[CHGNet 0.3.0 (machine-learned potential)] Ir7Nb5 in Pmm2, No. 25 (remark: doubtful: it relaxed to a cell whose proportions differ from the given one's by over 8%): volume = 16.1 Å³/atom
[PET-OMat-S (machine-learned potential)] CuHfLa3Se7 in P63, No. 173: volume = 26.8 Å³/atom
[PET-OMat-S (machine-learned potential)] AlAs4In5Sb2 in Pmm2, No. 25: volume = 30.7 Å³/atom
[PET-OMAD-S (machine-learned potential)] Ge3Se2SnTe2 in P4/mmm, No. 123: volume = 25.2 Å³/atom
[r²SCAN] ordered AlP0.2As0.8 in R-3m, No. 166: volume = 17.7 Å³/atom
[r2SCAN+D3(BJ)] BiBrSe in P3m1, No. 156: volume = 31.7 Å³/atom
[r²SCAN] C2HfZr2 in P3m1, No. 156: volume = 15.6 Å³/atom
[r²SCAN] C2LiMnO6 in R-3, No. 148: volume = 9.2 Å³/atom
[GFN1-xTB (tight binding)] S2Se2TiW in P-6m2, No. 187, +2.4% equibiaxial strain in (0001) (remark: doubtful: it relaxed to a cell whose proportions differ from the given one's by over 8%): volume = 18.4 Å³/atom
[r²SCAN] CuTa in R-3m, No. 166: volume = 15.4 Å³/atom
[HSE06+D3] n-butane (C4H10) (remark: doubtful: two programs disagree under rVV10): volume = 7.7 Å³/atom
[PBEsol] CoHf2In in P4/mmm, No. 123, AFM, alternating (100) planes: volume = 18.1 Å³/atom
[r2SCAN+D3(BJ)-ATM+SOC] InPd2Te in P-6m2, No. 187: volume = 20.5 Å³/atom
[GFN1-xTB (tight binding)] ordered Zr0.25Ti1.75N in Amm2, No. 38, [100] axis strained uniaxially by +1.6%: volume = 12.5 Å³/atom
[LDA] Al4AsNP2 in Pmm2, No. 25: volume = 17.6 Å³/atom
[HSE06] Nb2Ti3Mo4 in P-3m1: volume = 16.2 Å³/atom
[PBEsol] Y2CoWO6 in R-3, no spin: volume = 11.1 Å³/atom
[r²SCAN] Au3NaTe4Zr in P-42m, No. 111: volume = 30.6 Å³/atom
[r2SCAN+SOC] BaSb2Zn in P4/nmm, No. 129, +1.6% equibiaxial strain in (001): volume = 30.9 Å³/atom
[MACE-MPA-0 (machine-learned potential)] MoRu3 in Pmm2, No. 25: volume = 14.4 Å³/atom
[r²SCAN] Al2OSc6 in Fm-3m, No. 225: volume = 19.2 Å³/atom
[rVV10] TiSnTaS6 in R3: volume = 22.0 Å³/atom
[rev-vdW-DF2] B3GaN4 in Imm2, No. 44, P = 4 GPa: volume = 9.6 Å³/atom
[r²SCAN] thortveitite-type In2O7Si2, -3% equibiaxial strain in (010): volume = 11.7 Å³/atom [measured: unstrained In2O7Si2 (C2/m): volume = 11.89 Å³/atom (300 K, diffraction)]